## β′-AgZn, +1% [111] uniaxial strain
PBEsol+SOC results
calculated E$_{g}$: 0.00 eV
observed: unstrained AgZn (phase not stated): band gap = 0 eV (metallic, no gap)

## CuIn (R$\bar{3}$m, #166), at a pressure of 5 GPa
PET-MAD-S 1.6 (machine-learned potential) results
mean atomic volume: 16.6 Å³ per atom

## AlN, -1% [0001] uniaxial strain
PBE0 results
calculated lowest direct band-gap energy E$_{dir}$: 6.267 eV
observed: unstrained AlN (wurtzite, P63mc): band gap = 6.2 eV (300 K, direct)

## CdO$_{6}$Zn$_{5}$ (Cm, #8)
PBEsol results
min. O–1NN distance: 1.948 angstrom
largest O–ligand distance in the first coordination shell: 2.174 angstrom

## NbS$_{2}$Se$_{2}$W, 2D sheet, +1.6% in-plane biaxial strain
PBE results
mean density of states in a window of roughly ±0.2 eV centred on E$_{F}$: 0.486 states/eV per atom
elastic strain energy: 6.788 meV atom⁻¹
mean in-plane stress (σ$_{xx}$ + σ$_{yy}$)/2 (negative in compression): 2.152 N/m

## Si$_{3}$Sn (P$\bar{4}$m2, #115)
r2SCAN results
bulk modulus K: 78 GPa

## PtRh$_{2}$Ru$_{3}$ (P3m1, #156), biaxially strained by -3% in the (0001) plane, cell otherwise fixed
PET-OMat-S (machine-learned potential) results
elastic strain energy: 54.90 meV atom⁻¹
avg. in-plane stress (+ = tension): -22.72 GPa

## OSTi$_{2}$ (Imm2, #44), +2% [100] uniaxial strain
PBE results
calculated E$_{g}$: 0.00 eV

## MgTe$_{2}$Zn (P$\bar{4}$m2, #115), same cell size and shape as CdZnTe$_{2}$
PBEsol results
mean nearest-neighbor separation: 2.682 angstrom
mean distance between the magnesium site and the 4 closest atoms: 2.776 angstrom

## NaSb (P21/c)
MS2 results
remark: doubtful: it includes the strain energy of another functional's geometry
formation energy from the elements: -0.34 eV per atom
observed: formation enthalpy = -66.2 kJ/mol, or -0.343 eV per atom (at 298 K)

## HgTe$_{2}$Zn (R3m, #160), under +1.5% shear between [1$\bar{1}$00] and [0001]
Stillinger-Weber (force field) results
elastic strain energy: 0.306 meV atom⁻¹
stress in shear: 0.213 GPa

## Cs2LiCoF6 (P-3m1)
PBE+U results
highest spin moment of any atom: 3.230 μ_B

## spinel MgO$_{4}$Rh$_{2}$
r2SCAN results
mean atomic volume: 11.2 Å³ per atom
observed: volume = 11.08 Å³/atom (diffraction)

## O$_{4}$SiSn (C2, #5)
SevenNet-l3i5 (machine-learned potential) results
min. optical phonon freq. at Γ (imag. as negative): 38.11 cm^-1

## Mn$_{4}$O$_{8}$SiSn (I$\bar{4}$m2, #119)
PBE+U results
formation energy from the elements: -2.24 eV per atom

## BaAg2SnS4 (I222)
CHGNet 0.3.0 (machine-learned potential) results
mean atomic volume: 25.9 Å³ per atom
observed: volume = 24.78 Å³/atom (diffraction)